Task: estimate the DFT-r2SCAN result for SmPd2Pt3 intermetallic (space group P6/mmm).
Answer: rigidity modulus 72 GPa and E-modulus 190 GPa

Task: estimate the DFT-r2SCAN result for GeNbO4 (space group I4_1/amd).
Answer: rigidity modulus 75 GPa and E-modulus 201 GPa

Q: What does DFT-r2SCAN give for La5Bi4Se (lanthanum bismuth selenide) (space group Immm)?
A: The rigidity modulus is 31 GPa and the E-modulus is 78 GPa.

Q: What does DFT-r2SCAN give for Ti4Mn2Si5 (titanium manganese silicide) (space group Ibam)?
A: The rigidity modulus is 121 GPa and the E-modulus is 287 GPa.

Task: estimate the DFT-PBEsol result for SrZr4Te8 (strontium zirconium telluride) (space group C2/m).
Answer: rigidity modulus 15 GPa and E-modulus 39 GPa

Task: estimate the r²SCAN+rVV10 result for Ba3Sr3Bi2N2 (barium strontium bismuth nitride) (space group P6_3/mmc).
Answer: rigidity modulus 32 GPa and E-modulus 75 GPa

Task: estimate the r²SCAN+rVV10 result for MgBe2Se3 (magnesium beryllium selenide) (space group Cc).
Answer: rigidity modulus 35 GPa and E-modulus 91 GPa

Q: What does DFT-r2SCAN give for Ga4LiNa3O24Si8 (space group P2)?
A: The rigidity modulus is 73 GPa and the E-modulus is 183 GPa.

Q: What does DFT-r2SCAN give for Ca5ZnO6 (calcium zinc oxide) (space group C2/m)?
A: The rigidity modulus is 70 GPa and the E-modulus is 176 GPa.

Task: estimate the DFT-r2SCAN result for Nb3Te4 (niobium telluride) (space group P6_3/m).
Answer: rigidity modulus 39 GPa and E-modulus 97 GPa

Task: estimate the DFT-r2SCAN result for KHf4Se8 (potassium hafnium selenide) (space group R-3m).
Answer: rigidity modulus 15 GPa and E-modulus 37 GPa

Q: What does DFT-r2SCAN give for gamma-N4Si3 (space group Fd-3m)?
A: The rigidity modulus is 274 GPa and the E-modulus is 640 GPa.
Measurements on it find a shear modulus of 148 GPa (γ, spinel, nanoindentation) and a Young's modulus of 583.8 GPa (cubic spinel (gamma), ceramic, Brillouin scattering).

Task: estimate the r²SCAN+rVV10 result for Ga4Bi3As (gallium bismuth arsenide) (space group P-43m).
Answer: rigidity modulus 27 GPa and E-modulus 69 GPa

Q: What does r²SCAN+U give for O24P6V4Zn (space group P-1)?
A: The rigidity modulus is 62 GPa and the E-modulus is 157 GPa.

Task: estimate the DFT-r2SCAN result for SrZnBi2 intermetallic (space group I4/mmm).
Answer: rigidity modulus 21 GPa and E-modulus 53 GPa

Q: What does DFT-r2SCAN give for NbCuSi2 (niobium copper silicide) (space group P4/nmm)?
A: The rigidity modulus is 115 GPa and the E-modulus is 283 GPa.